1. Ac2NiMnO6 [R-3]: r2SCAN+U volume magnetization μ_0M 0.48 T
2. rubidium tin oxide (Rb4SnO3) [#2]: PBE net spin moment 0.0 μ_B/atom
3. cesium silver cadmium oxide (CsAgCdO2) [#13]: r2SCAN+rVV10 ρ 6.17 g/cm3, energy relative to the most stable decomposition products 66 meV atom⁻¹, cohesive energy of the solid 3.19 eV atom⁻¹
4. rutile TiO2 [#136]: r2SCAN+U shear modulus 120 GPa, Young's modulus E 308 GPa; vs lab value: shear modulus = 112.4 GPa (rutile, ultrasonic), Young's modulus = 290 GPa (rutile)
5. Hf3Fe4Si4 [Immm], no spin: PBE ρ 9.37 g/cm3, cohesive energy of the solid 5.85 eV atom⁻¹, N(E_F) 0.94 per eV per atom
6. calcium titanium oxide (Ca2TiO4) [#4]: r2SCAN volume 16 Å³/atom
7. TaSbO3 [C2/m]: r2SCAN+D4 ρ 6.62 g/cm3, energy relative to the most stable decomposition products 185 meV atom⁻¹
8. silver beryllium iodide (Ag2BeI4) [#121]: r2SCAN+rVV10 ρ 5.13 g/cm3, energy relative to the most stable decomposition products 15 meV atom⁻¹, cohesive energy of the solid 2.71 eV atom⁻¹
9. Li5AuBi2 intermetallic [#122]: r2SCAN+rVV10 B_0 35 GPa
10. lithium zinc oxide (Li2ZnO2) [#137]: r2SCANh net spin moment 0.0 μ_B/atom
11. BaFeBe2H8 [R-3m]: r2SCAN net spin moment 0.0 μ_B/atom
12. magnesium bromide (MgBr2) [#164]: PBE ρ 3.22 g/cm3, energy relative to the most stable decomposition products -1509 meV atom⁻¹, cohesive energy of the solid 2.93 eV atom⁻¹; vs lab value: MgBr2 (trigonal, P-3m1): density = 3.72 g/cm³
13. KNi3PbS2 [R-3m]: r2SCAN+rVV10 formation energy from the elements -0.5 eV atom⁻¹
14. Al(NO3)(SeO3)·6H2O [#146]: HSE06 calculated direct band gap 4.20 eV
15. U3NiRu2Al3 intermetallic [#189]: r2SCAN calculated band-gap energy 0.0 eV
16. rock-salt LiCl: r2SCAN0 formation energy from the elements -2.1 eV atom⁻¹; vs lab value: formation enthalpy = -408 kJ/mol (298 K)
17. calcium platinum germanide (CaPtGe) [#198]: r2SCAN volume 22 Å³/atom; vs lab value: CaPtGe (Pnma): volume = 19.59 Å³/atom (diffraction)
18. barium strontium mercury oxide (BaSrHg2O4) [#166]: r2SCAN ρ 6.52 g/cm3, energy relative to the most stable decomposition products 14 meV atom⁻¹, cohesive energy of the solid 3.82 eV atom⁻¹
19. Lu3BeSiAsS6 [#173]: r2SCANh net spin moment 0.0 μ_B/atom
20. SCl4 [#156]: rev-vdW-DF2 ρ 1.50 g/cm3, energy relative to the most stable decomposition products 110 meV atom⁻¹
21. Sn3Ir2Te3 [R-3]: r2SCAN B_0 91 GPa
22. LiZn2AlS4 [I-42m]: the Wannier-Mott model (on r2SCAN's masses and permittivity) calculated binding energy of the exciton associated with the optical gap 0.11 eV
23. vanadium technetium iodide (VTcI6) [#9]: r2SCAN+rVV10 largest site-resolved magnetic moment 2.29 Bohr magnetons, volume magnetization μ_0M 0.00 T, energy of the lowest non-ferromagnetic order relative to the ferromagnetic state -125 meV per magnetic atom
24. BaCa2As2 [P-3m1]: r2SCAN calculated band-gap energy 1.8 eV
25. gadolinium indium germanide (Gd2InGe2) [#127]: r2SCAN formation energy from the elements -0.8 eV atom⁻¹
26. zinc iron rhodium oxide (ZnFeRhO4) [#74]: r2SCAN+U ρ 6.29 g/cm3, energy relative to the most stable decomposition products -3 meV atom⁻¹
27. cobalt tantalum telluride (CoTaTe2) [#14]: r2SCAN+rVV10 volume 23 Å³/atom; vs lab value: volume = 22.21 Å³/atom (298 K, diffraction)
28. ZrTe3I2O18 [P-3]: diffusion Monte Carlo on cohesion (with LDA's fixed nodes, against r2SCAN) DMC correction to the cohesive energy -0.30 eV atom⁻¹
29. uranium tantalum carbide (UTa4C5) [#194]: r2SCAN volume 12 Å³/atom
30. silver barium erbium sulfide (AgBaErS3) [#12]: r2SCAN (remark: 4f moments left out) net spin moment 0.0 μ_B/atom
31. CeFe3Rh12 intermetallic [#139]: r2SCAN ρ 11.26 g/cm3, energy relative to the most stable decomposition products 54 meV atom⁻¹, cohesive energy of the solid 5.40 eV atom⁻¹, N(E_F) 0.77 per eV per atom
32. cobalt manganese oxide (CoMn2O4) [#63]: r2SCAN+U volume 10 Å³/atom